Ti2NbMoSi4 [Pmm2]; r²SCAN; a-axis length 2.996 Å; lattice parameter b 8.074 Å; lattice parameter c 5.000 Å; density 5.449 g/cm^3; average nearest-neighbor distance 2.613 Å
IrAgS₂ [R-3m]; r²SCAN; a-axis length 3.577 Å; lattice parameter c 21.29 Å; density 7.690 g/cm^3; average nearest-neighbor distance 2.375 Å
GaInSSe [P6₃mc]; r²SCAN+D3(BJ); a-axis length 3.787 Å; lattice parameter c 16.35 Å; density 4.834 g/cm^3; average nearest-neighbor distance 2.493 Å
ScCsGeBr₆ [P312], pressurized to 2 GPa; r²SCAN; a-axis length 7.115 Å; lattice parameter c 6.985 Å; density 3.958 g/cm^3; average nearest-neighbor distance 2.740 Å; shortest bond length from Br to its first coordination sphere 2.642 Å; maximum first-shell Br–neighbour separation r_max 2.761 Å
ZnHg₃STe₃ [R3m]; r²SCAN; a-axis length 8.902 Å; lattice parameter c 10.88 Å; density 7.218 g/cm^3; average nearest-neighbor distance 2.583 Å; shortest bond length from S to its first coordination sphere 2.327 Å; maximum first-shell S–neighbour separation r_max 2.659 Å
Ga₄As₃Bi [P-43m]; r²SCAN; a-axis length 5.838 Å; density 5.947 g/cm^3; average nearest-neighbor distance 2.511 Å
AuAgPt₂ [P2/m]; r²SCAN; a-axis length 4.861 Å; lattice parameter b 2.803 Å; lattice parameter c 5.004 Å; density 17.87 g/cm^3; average nearest-neighbor distance 2.803 Å; lattice angle β of the conventional cell 108.6 degrees
AlKS₂ [I-4m2]; r²SCAN; a-axis length 3.661 Å; lattice parameter c 13.49 Å; density 2.391 g/cm^3; average nearest-neighbor distance 2.528 Å
Ga₃Rh₆Zr₂Hf [Immm], pressurized to 7.5 GPa; r²SCAN; a-axis length 4.168 Å; lattice parameter b 6.873 Å; lattice parameter c 12.49 Å; density 11.02 g/cm^3; average nearest-neighbor distance 2.692 Å; shortest bond length from Ga to its first coordination sphere 2.687 Å
Ga₅InBAs₇ [R3m]; r²SCAN; a-axis length 3.971 Å; lattice parameter c 68.51 Å; density 5.319 g/cm^3; average nearest-neighbor distance 2.389 Å; shortest bond length from Ga to its first coordination sphere 2.430 Å; maximum first-shell Ga–neighbour separation r_max 2.448 Å
orthorhombic cesium lead bromide, +0.8% uniaxial strain parallel to [010]; r²SCAN; a-axis length 9.809 Å; lattice parameter b 4.648 Å; lattice parameter c 16.92 Å; density 4.994 g/cm^3; average nearest-neighbor distance 3.119 Å; shortest bond length from Cs to its first coordination sphere 3.706 Å [experimental value: CsPbBr3 (perovskite, Pnma): a = 5.874 Å (on the paper's own axes); unstrained CsPbBr3 (orthorhombic, Pnma): density 4.86 g/cm³]
AlIn₄P₄As [I-4m2], pressurized to 1 GPa; r²SCAN; a-axis length 4.121 Å; lattice parameter c 29.16 Å; density 4.594 g/cm^3; average nearest-neighbor distance 2.505 Å; ⟨dNN⟩ (Al site, 4-fold coordination) 2.405 Å
Al₂Ga₃N₅ [I-4m2], pressurized to 4 GPa; r²SCAN; a-axis length 3.130 Å; lattice parameter c 22.07 Å; density 5.119 g/cm^3; average nearest-neighbor distance 1.908 Å; shortest bond length from Ga to its first coordination sphere 1.932 Å; maximum first-shell Ga–neighbour separation r_max 1.939 Å
Zn4S3Te [R3m], -3% uniaxial strain along [0001]; HSE06; a-axis length 3.994 Å; lattice parameter c 37.75 Å; density 4.635 g/cm^3; average nearest-neighbor distance 2.356 Å; shortest bond length from S to its first coordination sphere 2.303 Å; maximum first-shell S–neighbour separation r_max 2.396 Å
bismuth oxytelluride [I4/mmm], -1.6% biaxial strain parallel to (001); r²SCAN; a-axis length 3.925 Å; lattice parameter c 12.97 Å; density 9.599 g/cm^3; average nearest-neighbor distance 2.545 Å; shortest bond length from O to its first coordination sphere 2.328 Å; maximum first-shell O–neighbour separation r_max 2.328 Å [experimental value: unstrained Bi2O2Te (tetragonal layered, I4/mmm): a = 3.98, c = 12.7 Å]
BaSi3In [Fmm2]; GGA-PBEsol; a-axis length 6.735 Å; lattice parameter b 6.809 Å; lattice parameter c 9.780 Å; density 4.982 g/cm^3; average nearest-neighbor distance 2.746 Å; avg. distance from Si to its 4 NNs 2.608 Å